With HSE06+BSE, we obtain for K2Li2SSe (P4mm) a refractive index at 589 nm with excitons of 2.218.
Calculations on RbP3 (I4/mcm) with PBEsol yield a volume of 31.9 Å³ per atom.
Calculations on Sm2CuAl (P4/mmm) with HSE06 yield a calculated band gap of 0.00 eV.
Calculations on ordered Ga0.5Al0.5As0.25Sb0.75 (Cm) with PBEsol yield a calculated smallest direct gap of 0.373 eV.
Calculations on Pt (I4/mmm) with r2SCAN yield a density of states within about 0.2 eV of the Fermi level of 1.097 states/eV per atom and a mean Fermi velocity of 6.726 10⁵ m/s.
With HSE06, we obtain for Ca3Zn2Ga (P4/mmm) a density of states within about 0.4 eV of the Fermi level of 0.485 states/eV per atom.
Calculations on Ga2AlP2As (P-3m1) (lattice parameters set to In2AlP2As values) with PBEsol yield a calculated band gap of 0.00 eV.
Calculations on antiperovskite Mg3NAs (Pm-3m) with HSE06 yield a calculated smallest direct gap of 2.325 eV.
With HSE06, we obtain for CaSrF2 (R-3m) a bulk modulus of 40 GPa.
Calculations on BaSrCdBr6 (Imm2) with PBEsol yield a formation energy of -1.78 eV per atom.
With PBEsol, we obtain for MgCu2B2 (I4/mmm) (remark: doubtful: two programs disagree under PBEsol) a resistivity times mean free path, ρλ (in the basal plane) of 10.85 10⁻¹⁶ Ω m².
Calculations on ordered GaAs0.25P0.5Sb0.25 (I-4) with SCAN yield a mean electron effective mass of 0.08 electron masses.
Calculations on CaIn2O4 (Fd-3m) with MS0 yield a calculated smallest direct gap of 2.449 eV. In experiments on CaIn2O4 (orthorhombic, Pnma), the band gap is 3.88 eV (powder, diffuse reflectance).
Calculations on Ga2AlPSb2 (Imm2) with PBEsol yield a transverse speed of sound in a polycrystal of 2.704 km/s and an elastic Debye temperature of 303.4 K.
With r2SCAN, we obtain for W2IrRu (Cmmm) a density of states within about 0.2 eV of the Fermi level of 0.722 states/eV per atom, a Drude plasma energy (mean over directions) of 7.744 eV and a resistivity times mean free path, ρλ (mean over directions) of 6.053 10⁻¹⁶ Ω m².
Calculations on TaPdCu4 (F-43m) with BLYP yield a formation energy of -0.07 eV per atom.
With Stillinger-Weber (force field), we obtain for Zn6S5Te (Cm) (+2% uniaxial deformation along [010], cell otherwise fixed) a lowest optical phonon at the zone centre (negative if imaginary) of 72.37 cm⁻¹.
Calculations on epsilon-TiO with PBEsol (remark: doubtful) yield a resistivity from phonons at 300 K (in the basal plane) of 23.27 μΩ cm, a resistivity from phonons at 300 K (along c) of 23.08 μΩ cm, an electron-phonon coupling constant λ of 0.097 and an electrons' mean free path at 300 K of 21.66 nm. In the lab, TiO (B1, Fm-3m) shows a resistivity of 285 μΩ cm (298 K). In the lab, TiO (phase not stated) shows a resistivity of 170 μΩ cm.
Calculations on Y2SnC (R-3m) with r2SCAN yield a calculated band gap of 0.00 eV.
With HSE06, we obtain for Ca4GeS5 (I4) (lattice parameters set to Ca4GeSe5 values) a calculated band gap of 3.50 eV.
With HSE06, we obtain for ordered Zr3Ga0.5Al0.5 (P-6m2) (remark: doubtful: it includes the strain energy of another functional's geometry) a formation energy of -0.31 eV per atom.
With HSE06, we obtain for Nb3B2 (P4/mbm) (remark: without LO-TO splitting) a highest zone-center phonon frequency of 663 cm⁻¹.
Calculations on V3Cu (Cmmm) (lattice parameters set to V3Pd values) with PBEsol yield a resistivity at 300 K of 40.2 μΩ cm.
With PBEsol on HSE06 bands + SOC, we obtain for Ga2S3 (Imm2) (biaxially strained by -0.5% in the (001) plane) an electron mobility at 300 K (mean over directions) of 228.8 cm²/(V s), an electron mobility at 300 K (in the strained plane, on average) of 223.6 cm²/(V s), an electron mobility at 300 K (normal to the strained plane) of 239.3 cm²/(V s), a hole mobility at 300 K (mean over directions) of 13.59 cm²/(V s), a hole mobility at 300 K (in the strained plane, on average) of 16.63 cm²/(V s) and a hole mobility at 300 K (normal to the strained plane) of 7.500 cm²/(V s). When unstrained Ga2S3 (β, hexagonal, P63mc) is measured, the electron mobility is 28 cm²/(V s).
With HSE06, we obtain for Rb2PdF5 (P4/mmm) (pressure: 5 GPa) a calculated band gap of 0.00 eV.
With WC, we obtain for Ba2SrZn (P4/mmm) a volume of 43.4 Å³ per atom.
With PBEsol, we obtain for Mn3CrAl2B4 (Cm) a density of states within about 0.4 eV of the Fermi level of 0.606 states/eV per atom, a spin polarisation near the Fermi level of 5.91 %, a shear modulus (Hill average) of 174.6 GPa, a Young's modulus (Hill average) of 422.6 GPa, a highest zone-centre vibration of the computed cell of 924.8 cm⁻¹ and a largest spin moment on one atom of 0.122 μB.
With r2SCAN+SOC, we obtain for WTiGe2 (P-6m2) a density of states within about 0.2 eV of the Fermi level of 0.495 states/eV per atom and a mean Fermi velocity of 4.115 10⁵ m/s.
With PBEsol, we obtain for Rb2O (P6_3/mmc) an energy relative to the Fm-3m structure of 21.41 meV/atom.
With r2SCAN, we obtain for NaAgZnS2 (P3m1) (remark: doubtful: the gap is so narrow that the bands may be inverted) a mean electron effective mass of 0.16 electron masses.
Calculations on NbAg4 (I4/m) with PBEsol yield a bulk modulus of 142 GPa.
Calculations on HfTaNbIr (F-43m) with PET-OMAD-S (machine-learned potential) yield a longitudinal speed of sound in a polycrystal of 4.400 km/s, a transverse speed of sound in a polycrystal of 2.264 km/s and an elastic Debye temperature of 293.6 K.